- face-centered cubic Li: LDA bulk modulus B0 16 GPa; vs lab value: Li (phase not stated): bulk modulus 11.6 GPa (measurement temperature between 1 and 300 K)
- rock-salt CaTe (No. 225): HSE06 computed minimum direct energy gap 3.541 eV
- RuNbN (No. 129): PBEsol c-axis resistivity–mean free path product 23.96 10⁻¹⁶ Ω m²
- fluorite CaF2, at 8 GPa: PBE computed minimum direct energy gap 8.164 eV; vs lab value: CaF2 (fluorite, Fm-3m) at ambient pressure: smallest direct gap 11.7 eV (single crystal, Γ15-Γ1 interband transition, above exciton peak, reflection spectra)
- B2 SrCd: LDA density of states N(E) averaged over approximately EF ± 0.2 eV 0.643 states/eV per atom, ⟨vF⟩ 5.948 10⁵ m/s
- brucite MgH2O2: HSE06@PBE computed band gap Eg 6.50 eV
- L12 ScGa3 (Pm-3m), on the lattice of ScAl3: LDA (VWN) density of states N(E) averaged over approximately EF ± 0.2 eV 0.433 states/eV per atom
- antifluorite K2Te: PET-OMAD-S (machine-learned potential) cell volume per atom 44.2 Å3/atom; vs lab value: volume 45.15 Å³/atom (diffraction)
- YP (No. 225): PBE density of states N(E) averaged over approximately EF ± 0.2 eV 0.104 states/eV per atom
- PtCu3 (No. 221): PBEsol density of states N(E) averaged over approximately EF ± 0.2 eV 0.474 states/eV per atom, ⟨vF⟩ 5.085 10⁵ m/s, free-carrier plasma energy averaged over all directions 6.623 eV, ρ0λ averaged over transport directions 8.558 10⁻¹⁶ Ω m²
- LiF (Fm-3m), at 15 GPa: PBE0 computed band gap Eg 13.90 eV; vs lab value: LiF (Fm-3m) at ambient pressure: band gap 13.6 eV (direct, at zone centre)
- ScAlN2 (P3m1), +1.2% biaxial strain in the (0001) plane: HSE06 computed minimum direct energy gap 4.414 eV
- antifluorite Rb2Te: r2SCAN cell volume per atom 52.2 Å3/atom
- 3R-WS2: LDA (VWN) computed band gap Eg 0.94 eV; vs lab value: optical gap 2.07 eV (3R)
- LiO3Br (No. 160): r2SCAN formation energy per atom -0.62 eV per atom; vs lab value: LiO3Br (phase not stated): formation enthalpy -356.4 kJ/mol (single crystal, 298 K)
- rock-salt PbSe (Fm-3m): PBEsol orientation-averaged phonon thermal conductivity at room temperature 1.960 W m⁻¹ K⁻¹, direction-averaged lattice contribution to the thermal conductivity at room temperature with every element isotopically pure 1.969 W m⁻¹ K⁻¹; vs lab value: thermal conductivity 1.7 W/(m K) (cubic, single crystal, 300 K)
- rock-salt CaO (Fm-3m): LDA computed band gap Eg 3.47 eV; vs lab value: band gap 6.9 eV (rocksalt)
- zinc-blende GaP: PBEsol C44 67.43 GPa, ν_VRH 0.243, empirically estimated Vickers hardness 8.012 GPa, polycrystalline longitudinal sound velocity 6.126 km s⁻¹, transverse wave speed cT in a polycrystalline solid 3.570 km s⁻¹, Debye characteristic temperature from elastic data 433.8 K; vs lab value: C44 70.3 GPa (quoted from Yogurtcu et al. 1981), Poisson's ratio 0.307 (zincblende), Knoop hardness 950 kgf/mm² (25 g load, orientation-dependent), longitudinal speed of sound 6.33 km/s, transverse speed of sound 3.75 km/s, Debye temperature 446 K (sphalerite)
- Nb2C (No. 164): PBEsol electron-phonon resistivity at 300 K 34.7 μΩ cm; vs lab value: Nb2C (hcp, P63/mmc): resistivity 65 μΩ cm (298 K)
- zinc-blende ZnS (No. 216), +4.5% shear strain between [001] and [110]: PBEsol average nearest-neighbour interatomic distance 2.306 Å, min. S–1NN distance 2.306 Å, distance from S to its farthest first-shell neighbor 2.330 Å
- MgAl2GeN4 (I-4): vdW-DF-cx (remark: doubtful) hole effective mass (harmonic mean over directions) 1.460 m₀
- SiC (No. 156), -0.75% biaxial strain in the (0001) plane: PBEsol Hill shear modulus 169.0 GPa, polycrystalline Young's modulus (Hill) 402.6 GPa, C11 500.2 GPa, C12 99.76 GPa, C13 60.01 GPa; vs lab value: SiC (α (mainly 6H), P63mc): shear modulus 183 GPa (ceramic, pressureless sintered with B, residual graphite, density 3.163 g/cm3, ultrasonic wave speeds); unstrained SiC (α, P63mc): Young's modulus 410 GPa (ceramic, sintered)
- HgTe (No. 216), at 2 GPa: PBEsol polycrystalline longitudinal sound velocity 2.926 km s⁻¹, transverse wave speed cT in a polycrystalline solid 1.261 km s⁻¹, Debye characteristic temperature from elastic data 131.8 K; vs lab value: HgTe (F-43m) at ambient pressure: longitudinal speed of sound 2.76 km/s (298 K), Debye temperature 141.5 K
- Al2PSb (No. 156): PBEsol bulk modulus B0 65 GPa
- rutile HfO2 (No. 136): PET-MAD-S 1.6+D3(BJ) (machine-learned potential) orientation-averaged phonon thermal conductivity at room temperature 24.44 W m⁻¹ K⁻¹, phonon thermal conductivity perpendicular to the c-axis at room temperature 21.00 W m⁻¹ K⁻¹, c-axis κ_lat at room temperature 31.34 W m⁻¹ K⁻¹, direction-averaged lattice contribution to the thermal conductivity at room temperature with every element isotopically pure 24.59 W m⁻¹ K⁻¹; vs lab value: HfO2 (monoclinic, P21/c): thermal conductivity 1.67 W/(m K) (311 K); HfO2 (phase not stated): thermal conductivity 1.73 W/(m K) (ceramic)
- beta-LiAl (Fd-3m), -3% uniaxial strain along [111]: PBEsol cell volume per atom 15.4 Å3/atom
- Hg2ZnTe3 (I-4m2): PBEsol Hill shear modulus 16.41 GPa, polycrystalline Young's modulus (Hill) 43.83 GPa, C11 70.34 GPa, C12 25.35 GPa, C13 37.83 GPa, C33 57.02 GPa
- bcc Rb, at 2 GPa: AM05 density of states N(E) averaged over approximately EF ± 0.2 eV 0.908 states/eV per atom, ⟨vF⟩ 6.322 10⁵ m/s
- CoCuAl3 (No. 156): r2SCAN C33 301.7 GPa, C44 91.02 GPa, free-carrier plasma energy averaged over all directions 4.749 eV, in-plane Drude plasma frequency 5.148 eV, c-axis Drude plasma frequency 3.830 eV, ρ0λ averaged over transport directions 15.50 10⁻¹⁶ Ω m²
- NaInSe2 (No. 166), at 1 GPa: PET-OMAD-S (machine-learned potential) cell volume per atom 23.3 Å3/atom; vs lab value: NaInSe2 (R-3m) at ambient pressure: volume 23.79 Å³/atom (diffraction)
- Li2CN2 (No. 139), +2% uniaxial strain along [001], other dimensions held: PBEsol electron effective mass 0.72 m₀
- α-ZrSi: PBEsol (remark: without LO-TO splitting) highest-frequency Γ mode without LO–TO splitting 403 cm-1